Calculated properties

When Li4CaN2 (R-3m) is calculated with r²SCAN, the electronic density of states near the Fermi level (within about 0.2 eV) is 0.368 states/eV per atom. We ran LDA on Cu2 In3 (P3̄m1) and found that its electronic density of states near the Fermi level (within about 0.2 eV) is 0.392 states/eV per atom, its C11 is 95.19 GPa, its C12 is 94.54 GPa, its C13 is 60.59 GPa, its C33 is 132.4 GPa and its C44 is 10.86 GPa. We ran AM05 on Au6 Mo1 Zn1 (P4/mmm) (remark: doubtful: a missing or small moment may come from starting with too little spin, or none) and found that its electronic density of states near the Fermi level (within about 0.2 eV) is 0.922 states/eV per atom and its max. atomic spin moment m_s is 0.000 Bohr magnetons. When As2 Cr3 O2 Sr2 (I4̄m2) (biaxially strained by -2% in the (001) plane) is calculated with PBEsol, the electronic density of states near the Fermi level (within about 0.2 eV) is 0.570 states/eV per atom, the electron spin polarization in an energy window around E_F is 49.22 %, the max. atomic spin moment m_s is 2.658 Bohr magnetons, the strain energy is 5.998 meV per atom and the avg. in-plane stress (+ = tension) is -2.854 GPa. Measurements on unstrained As2 Cr3 O2 Sr2 (I4/mmm) find an ordered moment of 2.68 μB (for Cr, neutron powder diffraction). We ran r²SCAN on Cu1 Rh1 Te4 (P2/m) (pressurized to 8 GPa) and found that its electronic density of states near the Fermi level (within about 0.2 eV) is 0.418 states/eV per atom. We ran r²SCAN on Pb4 Se2 Te3 Zn1 (I4̄m2) (at the lattice parameters of ZnHg₄Se₂Te₃) and found that its electronic density of states near the Fermi level (within about 0.2 eV) is 0.098 states/eV per atom. We ran rev-vdW-DF2 on Ba1 Si1 Zn3 (I4mm) and found that its electronic density of states near the Fermi level (within about 0.2 eV) is 0.400 states/eV per atom. We ran MS-B86bl on Rh2 Sc3 Ti1 (P4mm) and found that its electronic density of states near the Fermi level (within about 0.2 eV) is 1.266 states/eV per atom.